Simulation summary

Task: estimate the PBEsol result for Al4PAs3 (P-43m) (-1% uniaxial strain along [001]) (remark: without LO-TO splitting).
Answer: highest optical phonon frequency at Γ 397 cm-1

Q: What does PBEsol give for trigonal LaYO₃ (P3m1, trigonal) (+1% uniaxial strain along [11-20]) (remark: without LO-TO splitting)?
A: The highest optical phonon frequency at Γ is 493 cm-1.

Q: What does PBEsol give for orthorhombic ScPb₂TaO₆ (Pmm2, orthorhombic) (remark: without LO-TO splitting)?
A: The highest optical phonon frequency at Γ is 745 cm-1.
When ScPb2TaO6 (Fm-3m) is measured, the highest zone-centre phonon is 830 cm⁻¹ (Raman scattering).

Task: estimate the optB88-vdW result for half-Heusler HfNiSn (F4̄3m, cubic) (-4.5% uniaxial strain along [111], other dimensions held) (remark: without LO-TO splitting).
Answer: highest optical phonon frequency at Γ 237 cm-1

Q: What does PBE give for orthorhombic InBr (Cmcm, orthorhombic) (remark: without LO-TO splitting)?
A: The highest optical phonon frequency at Γ is 87 cm-1.

Q: What does MACE-MPA-0 (machine-learned potential) give for tetragonal Ni₂PCl (P4̄m2, tetragonal) (+2% biaxial strain in the (001) plane) (remark: without LO-TO splitting)?
A: The highest optical phonon frequency at Γ is 358 cm-1.

Q: What does SevenNet-l3i5 (machine-learned potential) give for ThTc2Si2 (I4/mmm) (+1.6% biaxial strain in the (001) plane) (remark: without LO-TO splitting)?
A: The highest optical phonon frequency at Γ is 336 cm-1.

Q: What does PBEsol give for cubic Mn₃Ge (Pm3̄m, cubic) (remark: without LO-TO splitting)?
A: The highest optical phonon frequency at Γ is 306 cm-1.

Task: estimate the MACE-MPA-0 (machine-learned potential) result for tetragonal Mn₂NCl (P4̄m2, tetragonal) (remark: without LO-TO splitting).
Answer: highest optical phonon frequency at Γ 559 cm-1

Task: estimate the MACE-MPA-0 (machine-learned potential) result for rhombohedral CdZnS₂ (R3m, rhombohedral) (remark: without LO-TO splitting).
Answer: highest optical phonon frequency at Γ 305 cm-1

Task: estimate the r2SCAN result for MAX-phase Nb₂CGa (remark: without LO-TO splitting).
Answer: highest optical phonon frequency at Γ 632 cm-1

Task: estimate the PET-OMat-S (machine-learned potential) result for ScGe2TaS6 (Fm-3m) (remark: without LO-TO splitting).
Answer: highest optical phonon frequency at Γ 479 cm-1